DFT results

* Ge1 O4 Si1 (Pc, monoclinic), (010) surface, 14.2 Å thick film: HSE06@PBE theoretical minimum direct energy gap 4.967 eV
* Mg2AgAlSe4 (I-42m), (100) surface, 14.9 Å film: r2SCAN theoretical minimum direct energy gap 1.705 eV
* Pb2 Se1 Te1 (Pmn2₁, orthorhombic), (100) surface, 11.4 Å thick film: r2SCAN theoretical minimum direct energy gap 1.062 eV [lab value: bulk PbSe0.5Te0.5 (alloy, Fm-3m): band gap 0.3 eV (300 K, optical gap)]
* strontium lanthanum gallate (I4mm, tetragonal), (100) surface, 9.6 Å thick film: HSE12 theoretical minimum direct energy gap 4.320 eV